First-principles data

| Formula | Symmetry | Case | experimental value | Method | Remark | Result |
|---|---|---|---|---|---|---|
| monoclinic Ba₃SeO₆ | C2/m | (201) slab | - | r2SCAN+rVV10 | - | surface energy σ 0.87 J/m² |
| orthorhombic KFeO₂ | Immm | - | KFeO2 (Pbca): volume = 15.55 Å³/atom (diffraction) | r2SCAN+U | - | V/N 16.6 Å³/atom |
| rhombohedral PtBrCl | R-3m | - | - | r2SCAN+rVV10 | - | E_f -0.42 eV atom⁻¹ |
| Na3CaTbMo4O16 | P-1 | - | - | HSE06 | 4f levels left out | calculated band gap 5.33 eV |
| NaLaNi | P-3m1 | neutral Ni vacancy, Ni-rich | - | r²SCAN | - | energy of formation 0.42 eV |
| orthorhombic UFeSi | Pnma | - | volume = 16.23 Å³/atom (diffraction) | r²SCAN | - | V/N 16.6 Å³/atom |
| Bi2NiO6 | P42/mnm | - | - | r²SCAN | - | highest magnetic moment on any atom 1.59 μB; spontaneous magnetization 0.00 T; energetic preference for ferromagnetism over the lowest-lying alternative ordering -17 meV per magnetic atom |
| monoclinic CsNi₂Se₂ | C2/m | spin-unpolarized | - | r2SCAN+rVV10 | - | E_f -0.62 eV atom⁻¹ |
| orthorhombic VRhP | Pnma | - | - | r²SCAN | - | total magnetic moment per atom 0.00 μB/atom |
| tetragonal ordered Cd₀.₅Zn₀.₅GeP₂ | I-4 | (100) slab | - | r²SCAN | - | surface energy σ 0.81 J/m² |
| cubic Er₃Pd₈Sb₄ | Fm-3m | - | - | r²SCAN | - | V/N 18.8 Å³/atom |
| trigonal Cs₂PdC₂ | P-3m1 | interstitial potassium atom | - | the study of a defect (r2SCAN, against HSE06's band edges) | - | formation energy of the defect with the Fermi level at mid-gap, under growth conditions that favour it 0.24 eV; midgap interstitial formation energy E_form relative to the elemental phase 0.22 eV |
| TlSb(PO4)2 | P-3 | - | - | DD-r2SCANH with spin-orbit coupling | - | calculated band gap 5.84 eV |
| NdAu2Ge2 | I4/mmm | - | - | r²SCAN | 4f moments left out | total magnetic moment per atom 0.00 μB/atom |
| Sc4GeS2 | R-3m | - | - | r²SCAN | - | V/N 20.1 Å³/atom |
| cubic Ta₃Zn₂N | P4₁32 | neutral vacancy on the nitrogen sublattice | - | r²SCAN | - | net moment change per monovacancy (ΔM_vac) 0.00 μB |
| tetragonal Ag₈Cd₁₅PdAl₈O₃₂ | I-4 | spin-unpolarized | - | r²SCAN | - | E_f -1.58 eV atom⁻¹ |
| tetragonal In₂GeS | I-42d | (110) slab | - | r²SCAN | - | ΔE_H* (r2SCAN) 0.19 eV; ΔE_ads(CH₃) at the r²SCAN level 0.70 eV; difference in adsorption energy (H minus CH₃) at the r2SCAN level -0.51 eV |
| In2HfS3 | P21/m | - | - | r2SCAN+rVV10 | - | modulus of rigidity (G) 15 GPa; modulus of elasticity 37 GPa |
| orthorhombic Zr₄AlN₂ | Cmcm | - | - | GGA-PBEsol | - | modulus of rigidity (G) 99 GPa; modulus of elasticity 248 GPa |
| trigonal Ba₇PbAl₁₆O₃₂ | P3 | - | - | r2SCAN0 | - | calculated Eg (direct) 7.09 eV; calculated density 4.28 g/cm³; energy relative to the most stable decomposition products 8 meV atom⁻¹ |
| Ba4Zr3TiO12 | Im-3m | (100) surface | - | r2SCAN+rVV10 | - | surface energy σ 1.34 J/m² |
| trigonal MnTi₅Nb₁₈O₃₆ | P3 | - | - | r2SCAN+U | - | bulk elastic modulus 158 GPa |
| hexagonal Sc₂InTe | P6₃/mmc | (10-10) slab | - | r2SCAN+rVV10 | - | surface energy σ 0.71 J/m² |
| Hf5RhSb2 | I4/mcm | - | - | LDA | - | total magnetic moment per atom 0.00 μB/atom |
| rhombohedral ScTiN₂ | R-3m | - | - | GGA-PBEsol | - | modulus of rigidity (G) 193 GPa; modulus of elasticity 463 GPa |
| rhombohedral GdBrF₂ | R-3m | - | - | r²SCAN | - | modulus of rigidity (G) 14 GPa; modulus of elasticity 37 GPa |
| trigonal La₆Ir₂Cu | P-31m | - | - | GGA-PBEsol | - | total magnetic moment per atom 0.00 μB/atom |
| orthorhombic Sc₅Te₂ | Cmcm | - | - | r²SCAN | the magnetic order is undecided | total magnetic moment per atom 0.16 μB/atom |
| orthorhombic TlCuZrSe₃ | Cmcm | - | - | r²SCAN | - | calculated density 6.84 g/cm³; energy relative to the most stable decomposition products -20 meV atom⁻¹; crystal binding energy relative to isolated atoms 4.24 eV atom⁻¹ |
| orthorhombic La₆PtAg₅ | Cmmm | - | - | r²SCAN | - | calculated band gap 0.00 eV |
| orthorhombic InAl₂N₃ | Cmc2₁ | - | - | r²SCAN | - | shallow-donor binding energy in the hydrogenic effective-mass approximation 44.5 meV; effective Bohr radius of a hydrogenic donor 16.6 angstrom; static dielectric constant for point-charge screening 9.7 |